Calculated properties

r2SCAN+U predicts that CaMnAl2O6 (space group C2/c) has an average volume per atom of 10.9 Å³/atom.
r2SCAN meta-GGA predicts that Li2Cu5AsCl (space group P4/nmm) has an average volume per atom of 14.0 Å³/atom.
r2SCAN meta-GGA predicts that MnRuCu3As (space group P4/nmm) has an average volume per atom of 13.0 Å³/atom.
r2SCAN meta-GGA gives K3OsTa2O6(BO3)2 (space group Ima2) an average volume per atom of 12.9 Å³/atom.
r2SCAN+U predicts that CuAlO3 (space group Fddd) has an average volume per atom of 9.6 Å³/atom.
r2SCAN meta-GGA gives B20 manganese monosilicide an average volume per atom of 11.8 Å³/atom. Experiment gives MnSi (P213) a volume of 11.82 Å³/atom (diffraction).
r2SCAN meta-GGA gives SrYMgZr2N5 (space group R3m) an average volume per atom of 13.4 Å³/atom.
r2SCAN+rVV10 predicts that AgGaSn2Bi4 (space group P21/m) has an average volume per atom of 29.7 Å³/atom.
r2SCAN meta-GGA gives K3Sr5Nb4V4O24 (space group C2) an average volume per atom of 12.3 Å³/atom.
r2SCAN+U gives CuCoInO4 (space group P4122) an average volume per atom of 11.3 Å³/atom.
r2SCAN+U predicts that SrMnWO6 (space group P2_1/m) has an average volume per atom of 14.7 Å³/atom.
r2SCAN meta-GGA predicts that LaNbO (space group P2_1/m) has an average volume per atom of 17.8 Å³/atom.